## CdZn$_5$Se$_6$ (space group Amm2)
PBE+D3(BJ) results
D$_{calc}$: 4.903 g cm⁻³
mean nearest-neighbour distance: 2.371 angstrom
a-axis length: 6.948 angstrom
b: 4.102 angstrom
unit-cell parameter c: 21.70 angstrom
first-shell ⟨d⟩ at the Se site: 2.377 angstrom

## Ca6PAs3 (space group R-3m)
GGA-PBEsol results
D$_{calc}$: 2.663 g cm⁻³
mean nearest-neighbour distance: 2.888 angstrom
a-axis length: 9.462 angstrom
unit-cell parameter c: 11.97 angstrom
⟨d⟩ from the Ca site to its 4 NNs: 2.931 angstrom

## CaSrRu$_2$O$_6$ (space group Fm$\bar{3}$m)
GGA-PBEsol results
D$_{calc}$: 6.023 g cm⁻³
mean nearest-neighbour distance: 2.104 angstrom
a-axis length: 7.773 angstrom
⟨d⟩ from the Ca site to its 12 NNs: 2.748 angstrom

## NaMoS3 (space group Pm-3m)
LDA results
D$_{calc}$: 3.533 g cm⁻³
mean nearest-neighbour distance: 2.522 angstrom
a-axis length: 4.659 angstrom
⟨d⟩ from the S site to its 2 NNs: 2.329 angstrom

## MoNbTe$_4$ (space group P$\bar{6}$m2)
rev-vdW-DF2 results
D$_{calc}$: 7.480 g cm⁻³
mean nearest-neighbour distance: 2.768 angstrom
a-axis length: 3.604 angstrom
unit-cell parameter c: 13.80 angstrom
⟨d⟩ from the Nb site to its 6 NNs: 2.792 angstrom

## MoSnS$_2$Te$_2$ (space group Imm2)
GGA-PBEsol results
D$_{calc}$: 5.405 g cm⁻³
mean nearest-neighbour distance: 2.547 angstrom
a-axis length: 7.000 angstrom
b: 8.298 angstrom
unit-cell parameter c: 11.30 angstrom
⟨d⟩ from the Mo site to its 3 NNs: 2.356 angstrom

## SnGe$_2$Se$_3$ (space group Cm)
GGA-PBE results
D$_{calc}$: 5.421 g cm⁻³
mean nearest-neighbour distance: 2.694 angstrom
a-axis length: 18.08 angstrom
b: 4.071 angstrom
unit-cell parameter c: 4.245 angstrom
interaxial angle β in the conventional cell: 100.8 degrees

## PbSrHf$_2$O$_6$ (space group Fm$\bar{3}$m)
GGA-PBEsol results
D$_{calc}$: 8.879 g cm⁻³
mean nearest-neighbour distance: 2.231 angstrom
a-axis length: 8.240 angstrom
shortest Pb–X distance (X any atom): 2.913 angstrom

## Sr$_2$BiNbO$_6$ (space group P4/mmm)
GGA-PBE results
D$_{calc}$: 6.105 g cm⁻³
mean nearest-neighbour distance: 2.246 angstrom
a-axis length: 4.280 angstrom
unit-cell parameter c: 8.512 angstrom
⟨d⟩ from the Sr site to its 12 NNs: 3.023 angstrom

## zincblende magnesium selenide
GGA-PBE results
D$_{calc}$: 3.185 g cm⁻³
mean nearest-neighbour distance: 2.596 angstrom
a-axis length: 5.995 angstrom
⟨d⟩ from the Se site to its 4 NNs: 2.596 angstrom
expt.: MgSe (rock salt, Fm-3m): density 4.2 g/cm³

## SiGe$_5$P$_8$ (space group Pm)
GGA-PBEsol results
D$_{calc}$: 3.409 g cm⁻³
mean nearest-neighbour distance: 2.306 angstrom
a-axis length: 9.690 angstrom
b: 3.740 angstrom
unit-cell parameter c: 9.831 angstrom
interaxial angle β in the conventional cell: 119.1 degrees

## Si$_2$CGe (space group R3m)
GGA-PBE results
D$_{calc}$: 3.807 g cm⁻³
mean nearest-neighbour distance: 2.044 angstrom
a-axis length: 3.447 angstrom
first-shell ⟨d⟩ at the Si site: 2.024 angstrom

## infinite-layer SrFeO$_2$ (space group P4/mmm)
GGA-PBE results
D$_{calc}$: 5.394 g cm⁻³
mean nearest-neighbour distance: 2.127 angstrom
a-axis length: 3.918 angstrom
unit-cell parameter c: 3.519 angstrom
⟨d⟩ from the Sr site to its 8 NNs: 2.633 angstrom
expt.: a = 3.991, c = 3.475 Å (295 K, synchrotron powder X-ray diffraction)

## K2AgMnF6 (space group Fm-3m)
GGA-PBE results
D$_{calc}$: 3.634 g cm⁻³
mean nearest-neighbour distance: 2.224 angstrom
a-axis length: 8.658 angstrom
⟨d⟩ from the Mn site to its 6 NNs: 1.963 angstrom

## Rb$_2$LiBiCl$_6$ (space group P4/mmm)
LDA results
D$_{calc}$: 3.516 g cm⁻³
mean nearest-neighbour distance: 2.720 angstrom
a-axis length: 5.227 angstrom
unit-cell parameter c: 10.36 angstrom
⟨d⟩ from the Rb site to its 17 NNs: 3.832 angstrom

## SbAlP$_2$ (space group R3m)
GGA-PBE results
D$_{calc}$: 3.263 g cm⁻³
mean nearest-neighbour distance: 2.440 angstrom
a-axis length: 3.881 angstrom
unit-cell parameter c: 24.66 angstrom
⟨d⟩ from the Sb site to its 4 NNs: 2.911 angstrom

## CdHgPF (space group P$\bar{6}$m2)
PBE+D3(BJ) results
D$_{calc}$: 7.029 g cm⁻³
mean nearest-neighbour distance: 2.491 angstrom
a-axis length: 4.315 angstrom
unit-cell parameter c: 5.319 angstrom
⟨d⟩ from the P site to its 5 NNs: 2.558 angstrom

## Mg$_2$BiBr (space group R$\bar{3}$m)
GGA-PBE results
D$_{calc}$: 4.928 g cm⁻³
mean nearest-neighbour distance: 2.987 angstrom
a-axis length: 4.397 angstrom
unit-cell parameter c: 20.38 angstrom
⟨d⟩ from the Bi site to its 6 NNs: 2.911 angstrom

## TaN (tantalum nitride) (space group P6$_3$mc)
r²SCAN results
D$_{calc}$: 12.50 g cm⁻³
mean nearest-neighbour distance: 1.962 angstrom
a-axis length: 3.134 angstrom
unit-cell parameter c: 6.087 angstrom
⟨d⟩ from the Ta site to its 4 NNs: 2.072 angstrom
expt.: TaN (ε, hexagonal B35): density 14.3 g/cm³

## S (sulfur) (space group C2/m)
GGA-PBE results
D$_{calc}$: 2.672 g cm⁻³
b: 3.566 angstrom
expt.: S (α (orthorhombic), Fddd): density 2.086 g/cm³ (298 K)

## Nb2N (space group P-3m1)
GGA-PBE results
D$_{calc}$: 8.031 g cm⁻³
mean nearest-neighbour distance: 2.171 angstrom
a-axis length: 3.137 angstrom
unit-cell parameter c: 4.848 angstrom
⟨d⟩ from the Nb site to its 3 NNs: 2.171 angstrom
expt.: Nb2N (phase not stated): density 8.31 g/cm³ (X-ray)

## Zr$_2$GeSi$_3$ (space group C2)
GGA-PBEsol results
D$_{calc}$: 5.671 g cm⁻³
mean nearest-neighbour distance: 2.662 angstrom
a-axis length: 5.107 angstrom
b: 8.671 angstrom
unit-cell parameter c: 5.163 angstrom
interaxial angle β in the conventional cell: 119.6 degrees

## NaCl-type scandium phosphide
GGA-PBEsol results
D$_{calc}$: 3.478 g cm⁻³
mean nearest-neighbour distance: 2.627 angstrom
a-axis length: 5.254 angstrom
⟨d⟩ from the P site to its 6 NNs: 2.627 angstrom
expt.: density 3.28 g/cm³ (X-ray), a = 5.313 Å (NaCl type, powder)

## MnFe$_2$Pt$_2$Pd$_7$ (space group Pmm2)
GGA-PBE results
D$_{calc}$: 12.13 g cm⁻³
mean nearest-neighbour distance: 2.738 angstrom
a-axis length: 3.897 angstrom
b: 3.908 angstrom
unit-cell parameter c: 11.70 angstrom
⟨d⟩ from the Pd site to its 12 NNs: 2.756 angstrom

## L21 Rh$_2$CuSn, (001)-plane biaxial strain: +2.4%
GGA-PBE results
D$_{calc}$: 10.54 g cm⁻³
mean nearest-neighbour distance: 2.710 angstrom
minimum first-shell coordination distance d$_{min}$ of Rh: 2.710 angstrom
distance from Rh to its farthest first-shell neighbor: 2.710 angstrom
ε$_⊥$ (normal to the (001) plane): -2.970 %

## Fe$_2$PtCo (space group Pmm2)
GGA-PBEsol results
D$_{calc}$: 12.48 g cm⁻³
mean nearest-neighbour distance: 2.553 angstrom
a-axis length: 3.637 angstrom
b: 3.653 angstrom
unit-cell parameter c: 10.99 angstrom
⟨d⟩ from the Co site to its 12 NNs: 2.572 angstrom

## Ge$_7$Sn (space group P3m1)
GGA-PBEsol results
D$_{calc}$: 5.354 g cm⁻³
mean nearest-neighbour distance: 2.487 angstrom
a-axis length: 4.086 angstrom
unit-cell parameter c: 13.46 angstrom
⟨d⟩ from the Sn site to its 4 NNs: 2.584 angstrom

## YAlS$_3$ (space group Imma)
GGA-PBEsol results
D$_{calc}$: 3.628 g cm⁻³
mean nearest-neighbour distance: 2.449 angstrom
a-axis length: 6.419 angstrom
b: 9.361 angstrom
unit-cell parameter c: 6.463 angstrom
⟨d⟩ from the S site to its 2 NNs: 2.394 angstrom

## GeBi$_2$Se$_2$Te$_2$ (space group Imm2)
GGA-PBE results
D$_{calc}$: 6.657 g cm⁻³
mean nearest-neighbour distance: 2.787 angstrom
a-axis length: 6.031 angstrom
b: 6.081 angstrom
unit-cell parameter c: 12.29 angstrom
first-shell ⟨d⟩ at the Bi site: 3.004 angstrom

## Ru$_3$CoNi$_8$ (space group Pmmm)
GGA-PBEsol results
D$_{calc}$: 10.33 g cm⁻³
mean nearest-neighbour distance: 2.494 angstrom
a-axis length: 3.534 angstrom
b: 3.565 angstrom
unit-cell parameter c: 10.61 angstrom
⟨d⟩ from the Ru site to its 12 NNs: 2.507 angstrom

## Ge$_3$S$_4$Se$_2$ (space group P$\bar{3}$m1)
rVV10 results
D$_{calc}$: 4.326 g cm⁻³
mean nearest-neighbour distance: 2.505 angstrom
a-axis length: 3.549 angstrom
unit-cell parameter c: 17.73 angstrom
⟨d⟩ from the Ge site to its 6 NNs: 2.518 angstrom

## Hf$_2$Zr$_2$GeO$_{10}$ (space group R$\bar{3}$m)
GGA-PBEsol results
D$_{calc}$: 8.185 g cm⁻³
mean nearest-neighbour distance: 2.128 angstrom
a-axis length: 3.548 angstrom
unit-cell parameter c: 43.09 angstrom
⟨d⟩ from the Ge site to its 8 NNs: 2.095 angstrom